Computed values

Ca8Co in Fm-3m, +0.75% uniaxial strain along [110] by DFT-LDA (remark: doubtful) -> electronic density of states near the Fermi level (within about 0.2 eV) 0.810 states/eV per atom
CO2 in Pbcn, at 8 GPa by vdW-DF3-opt2 -> mean atomic volume 10.3 Å^3/atom; vs experiment: CO2 (Pa-3) at ambient pressure: volume 14.82 Å³/atom (150 K, diffraction)
Zr2Hf2C3N in No. 166, keeping the Zr2Ti2C3N lattice by HSE -> theoretical energy band gap 0.00 eV
Pb4GeS5 in No. 79 by r2SCAN+rVV10 -> theoretical energy band gap 0.72 eV
CrCu2Pd in Fm-3m by GGA-PBEsol (remark: not the ground state; without LO-TO splitting) -> ω_max(Γ) 235 cm⁻¹
Y2S3 (yttrium(III) sulfide) in No. 70, keeping the Sc2S3 lattice by GGA-PBEsol -> theoretical energy band gap 0.64 eV; vs experiment: unstrained Y2S3 (monoclinic, P21/m): band gap 2.58 eV
CsUO3Br in P21/m, +3% uniaxial strain along [010] by r²SCAN -> softest optical mode frequency at q = 0 (negative if unstable) 25.55 cm⁻¹, mean electronic dielectric constant ε∞ 3.405, isotropically averaged refractive index n(λ → ∞) 1.845
Fe2WCSn in No. 123 by PET-OMat-S (machine-learned potential) -> mean atomic volume 13.1 Å^3/atom
Sc3Ag2In in No. 123 by PET-OMat-S (machine-learned potential) (remark: without LO-TO splitting) -> ω_max(Γ) 195 cm⁻¹
ZrHg2Sb in No. 119, ε_biax = -2.4% in the (001) plane, all other strains zero by SCAN+rVV10 -> electronic density of states near the Fermi level (within about 0.2 eV) 0.400 states/eV per atom, ⟨vF⟩ 5.428 10⁵ m/s, E_strain 20.11 meV atom⁻¹, ⟨σ∥⟩ (tension positive) -6.613 GPa
In2Si in No. 225 by GGA-PBEsol -> mean atomic volume 24.6 Å^3/atom
LiGaSe2 (LGSe) in No. 129, Pccm-ordered, unlike-pair fraction 0% by MGGAC -> electronic density of states near the Fermi level (within about 0.4 eV) 0.641 states/eV per atom